Calculated properties

Sb3As (R-3m), -1.5% biaxial strain in the (0001) plane | PBE (remark: without LO-TO splitting) | maximum zone-center phonon frequency (no LO-TO splitting) 180 1/cm
Ti3CrN4 (C2/m) | PBEsol | volume per atom 9 Å³/atom
L11 PtCu (R-3m), at 12 GPa | r²SCAN | near-Fermi-level density of states (DOS, window half-width ≈ 0.2 eV) 0.368 states/eV per atom | mean Fermi velocity ⟨vF⟩ 8.331 10⁵ m/s
CeF₆Tl₃ (Fm3̄m, #225), at 0.5 GPa | SevenNet-l3i5 (machine-learned potential) | volume per atom 23 Å³/atom
Ge₄N₄OS (Cm, #8) | SevenNet-0+D3(BJ) (machine-learned potential) | volume per atom 14 Å³/atom
Si₄TaTi (F222, #22), on the lattice of ZrTiSi4 | optB88-vdW | near-Fermi-level density of states (DOS, window half-width ≈ 0.2 eV) 0.297 states/eV per atom
Be₃O₄Zn (I4̄2m, #121), +1% biaxial strain in the (001) plane | PBEsol | lowest optical phonon frequency at Γ (imaginary shown as negative) 245.9 1/cm | mean electronic dielectric constant ε∞ 3.487 | n∞ (orientational average) 1.867 | birefringence Δn (ne − no) -0.008
Al₂CoPt (P4/mmm, #123) | MACE-MPA-0 (machine-learned potential) (remark: without LO-TO splitting) | maximum zone-center phonon frequency (no LO-TO splitting) 325 1/cm
vacancy-ordered double perovskite rubidium hexachlorostannate, +3% uniaxial strain along [110] | WC | calculated direct gap Eg,dir 2.442 eV [observed: unstrained Rb2SnCl6 (Fm-3m): optical gap = 4.42 eV (powder, diffuse reflectance)]
zinc-blende InP (F-43m), -2.25% uniaxial strain along [110] | PET-OMat-S (machine-learned potential) | volume per atom 26 Å³/atom [observed: unstrained InP (F-43m): volume = 25.41 Å³/atom (diffraction)]
rock-salt YSe (Fm-3m) | LDA | volume per atom 22 Å³/atom [observed: volume = 23.19 Å³/atom (diffraction)]
SnSi3 (Fmm2), -0.75% biaxial strain in the (010) plane | SevenNet-l3i5 (machine-learned potential) (remark: without LO-TO splitting) | maximum zone-center phonon frequency (no LO-TO splitting) 445 1/cm
MoS₄Se₂W₂, 2D slab | LDA (remark: doubtful) | ionization energy 6.1 eV
Al4P3As (R3m), +4.5% shear strain between [1-100] and [0001] | GFN1-xTB (tight binding) | E_strain 4.309 meV/atom | shear stress component 1.451 GPa
1T-HfS2 (P-3m1), -1.5% biaxial strain in the (0001) plane | PBE+D3(BJ) | lowest optical phonon frequency at Γ (imaginary shown as negative) 153.5 1/cm | mean electronic dielectric constant ε∞ 9.586 | n∞ (orientational average) 3.096 [observed: unstrained HfS2 (P-3m1): electronic permittivity = 6.2 (in the basal plane, infrared reflectivity), refractive index = 2.49]
CdO₄Sn₃ (P4mm, #99) | r²SCAN+rVV10 (remark: doubtful: it includes the strain energy of another functional's geometry) | ΔEf -1.3 eV atom⁻¹
HfSnSi2O8 (I-4m2), on the lattice of HfGeSi2O8 | mBJ | calculated band gap 4.9 eV
AsPSnZn (I2₁2₁2₁, #24) | PBE | calculated band gap 0.2 eV
AsB₂Sb (P3m1, #156), -2.4% biaxial strain in the (0001) plane | PBEsol | E_strain 18.99 meV/atom | mean in-plane normal stress in the tension-positive convention -8.386 GPa
Co₃IrRu₃ (P3m1, #156) | PET-OMat-S (machine-learned potential) | lowest optical phonon frequency at Γ (imaginary shown as negative) 29.77 1/cm
Ba₂HfP₄Zr (P4mm, #99) | r²SCAN (remark: doubtful) | near-Fermi-level density of states (DOS, window half-width ≈ 0.2 eV) 0.053 states/eV per atom
Hf3TiN4 (C2/m), -1.5% biaxial strain in the (010) plane | PBE | volume per atom 11 Å³/atom
RuNiAl2 (P4/mmm), +3% shear strain between [100] and [001] | TPSS | near-Fermi-level density of states (DOS, window half-width ≈ 0.2 eV) 0.343 states/eV per atom | mean Fermi velocity ⟨vF⟩ 5.350 10⁵ m/s
ThCd2 (P6/mmm) | r²SCAN | lowest optical phonon frequency at Γ (imaginary shown as negative) 66.55 1/cm
rock-salt tantalum carbide, -2% uniaxial strain along [111] | PBE | near-Fermi-level density of states (DOS, window half-width ≈ 0.2 eV) 0.316 states/eV per atom | mean Fermi velocity ⟨vF⟩ 9.434 10⁵ m/s | E_strain 5.878 meV/atom | tension-positive uniaxial stress -8.500 GPa
germanium telluride (P6₃/mmc, #194) | PBEsol | ΔEf 0.0 eV atom⁻¹ [observed: GeTe (R3m): formation enthalpy = -33.4 kJ/mol (298 K)]
hexagonal GST-147 | GLLB-SC | calculated direct gap Eg,dir 0.387 eV
N₂NbTa (P6̄m2, #187) | LDA (remark: doubtful) | near-Fermi-level density of states (DOS, window half-width ≈ 0.2 eV) 0.077 states/eV per atom
CdMnCl4, sheet, +2% uniaxial strain in its plane, at right angles to a shortest lattice vector | PBEsol | lattice parameter a 3.692 angstrom | unit-cell edge length b 6.596 angstrom | ⟨dNN⟩ 2.543 angstrom | thickness between the outermost atoms 2.816 angstrom | minimum distance from Cd to its nearest neighbors 2.605 angstrom | first-shell Cd bond distance (max.) 2.653 angstrom
C₂GePb (P4̄m2, #115) | PET-OMAD-S (machine-learned potential) | stiffness matrix element C44 91.35 GPa | Poisson's ratio from the Hill-averaged bulk and shear moduli 0.252 | longitudinal sound speed in the polycrystalline material 5.274 km/s | speed of sound (shear waves, polycrystal) 3.037 km/s | Debye temperature from elastic constants 409.2 K
ferric oxide (R3̄c, #167), +0.5% uniaxial strain along [1-100] | PBE | mean ε_trans -0.265 %
Fe₃GaO₆ (R3, #146) | PET-OMat-S (machine-learned potential) | volume per atom 10 Å³/atom